First-principles data

[r2SCAN] Hf2CoIr2NiAl2 [No. 115]: volume per atom = 14.8 Å3/atom
[PBEsol] Al7PAs6 [No. 160]: electron band mass = 0.32 m_e
[rMS-RPBEl] CuV2O6 [P-1], -2.4% biaxial strain in the (001) plane: maximum site-projected spin moment = 0.646 Bohr magnetons [expt.: unstrained CuV2O6 (triclinic, P-1): ordered moment 0.72 μB (for Cu, 0 K, powder neutron diffraction with NMR extrapolation)]
[HSE06] Yb3Ag2HgGe3 [No. 8]: calculated energy band gap = 0.00 eV
[r2SCAN] magnesium hydride [No. 225]: volumetric mass density = 1.670 g/cm³, average nearest-neighbour interatomic distance = 2.041 angstrom, lattice parameter a = 4.713 angstrom, mean H-site bond distance (CN = 4) = 2.041 angstrom [expt.: MgH2 (P42/mnm): density 1.45 g/cm³]
[TPSS] Cu2CdSiSSe3 [No. 8]: calculated minimum direct energy gap = 0.673 eV
[r2SCAN+D3(BJ)] WMo2Se6 [No. 187], +3% biaxial strain in the (0001) plane, other dimensions held: electron band mass = 0.65 m_e
[PBEsol] MgCd2ZnTe4 [No. 25]: softest optical mode frequency at q = 0 (negative if unstable) = 35.72 cm-1
[GW (G₀W₀@HSE06)] AlBiTe [Pnma]: calculated minimum direct energy gap = 1.806 eV, median photon energy hν for optical transitions = 4.076 eV
[rSCAN] Ba2Au5Sb2As [No. 115] (remark: doubtful: it includes the strain energy of another functional's geometry): ΔHf = -0.54 eV atom⁻¹
[HSE06] δ-dinickel silicide: volume per atom = 10.7 Å3/atom [expt.: volume 10.92 Å³/atom (diffraction)]
[HSE06] Pt6InSb [No. 123]: calculated energy band gap = 0.00 eV